Computed values

## SrCaZn2Si2 (P-3m1)
PET-OMat-S (machine-learned potential) results
atomic volume: 22.8 A^3/atom

## ordered NiSi0.5Ge0.5 (No. 4)
r2SCAN results
atomic volume: 12.0 A^3/atom

## Ti2IrCo2NiAl2 (P-4m2)
PBEsol results
atomic volume: 12.6 A^3/atom

## potassium dichloroiodate (No. 194)
PBEsol results
atomic volume: 40.6 A^3/atom
experiment: KICl2 (P21/c): volume = 33.47 Å³/atom (diffraction)

## LiCd2GaSe2S2 (No. 42)
r2SCAN results
atomic volume: 24.4 A^3/atom

## Al3As2Sb (No. 31)
LDA results
atomic volume: 24.2 A^3/atom

## Ti2NbPd (No. 123)
PET-OMat-S (machine-learned potential) results
atomic volume: 16.6 A^3/atom

## Sc2Cu2Sn (Cmmm)
PBEsol results
atomic volume: 17.7 A^3/atom

## Mo5Al (No. 12)
SevenNet-0 (machine-learned potential) results
atomic volume: 15.8 A^3/atom

## ordered Mg0.5Hg0.25Zn0.25S (No. 121)
MACE-MPA-0 (machine-learned potential) results
atomic volume: 23.3 A^3/atom

## SrLaO4 (No. 8)
r2SCAN results
atomic volume: 16.1 A^3/atom

## WNi2 (P6/mmm)
r2SCAN results
atomic volume: 12.1 A^3/atom

## Bi2SbTe (R-3m)
PET-MAD-S 1.6 (machine-learned potential) results
remark: doubtful: it relaxed to a cell whose proportions differ from the given one's by over 8%
atomic volume: 32.6 A^3/atom

## ZnLuGaSeTe3 (No. 1)
r2SCAN results
atomic volume: 32.4 A^3/atom

## SiSb2Te4 (No. 166)
optPBE-vdW results
atomic volume: 32.0 A^3/atom

## HfTi2N2 (No. 71)
r2SCAN results
atomic volume: 12.3 A^3/atom

## MnFe2Ni3 (No. 129)
PBEsol results
atomic volume: 10.7 A^3/atom

## Co2AuCuN (P4/mmm)
PBEsol results
atomic volume: 11.0 A^3/atom

## Zr2RuRh (No. 38)
r2SCAN+rVV10 results
atomic volume: 17.7 A^3/atom

## Ag3TeSe3F (R3m)
PBEsol results
atomic volume: 25.8 A^3/atom

## Mo2S3 (P21/m)
GFN1-xTB (tight binding) results
remark: doubtful: it relaxed to a cell whose proportions differ from the given one's by over 8%
atomic volume: 18.8 A^3/atom
experiment: volume = 16.48 Å³/atom (diffraction)

## Ag2SnTe3 (No. 36)
r2SCAN+D3(BJ) results
atomic volume: 33.0 A^3/atom

## Cs2MoOCl5 (I4mm)
HSE06 results
atomic volume: 31.8 A^3/atom

## ordered In0.25Ga0.25Al0.5P (No. 121)
r2SCAN results
atomic volume: 21.6 A^3/atom

## FeAl2Cd4 (No. 12)
PBEsol results
atomic volume: 18.1 A^3/atom

## Co3PtNi2 (P3m1)
PBEsol results
atomic volume: 11.5 A^3/atom

## VIrRhCo (No. 10)
BEEF-vdW results
atomic volume: 13.1 A^3/atom

## TiV2Mo (No. 216)
PET-OMat-S (machine-learned potential) results
atomic volume: 14.7 A^3/atom

## LaY3Zr4O14 (No. 166)
PBEsol results
atomic volume: 13.2 A^3/atom

## InAl3As3Sb (Cm)
r2SCAN results
atomic volume: 25.8 A^3/atom

## MgSc5Cu6 (No. 71)
r2SCAN results
atomic volume: 16.7 A^3/atom

## HfSc2Ru4In (C2/m)
r2SCAN results
atomic volume: 16.4 A^3/atom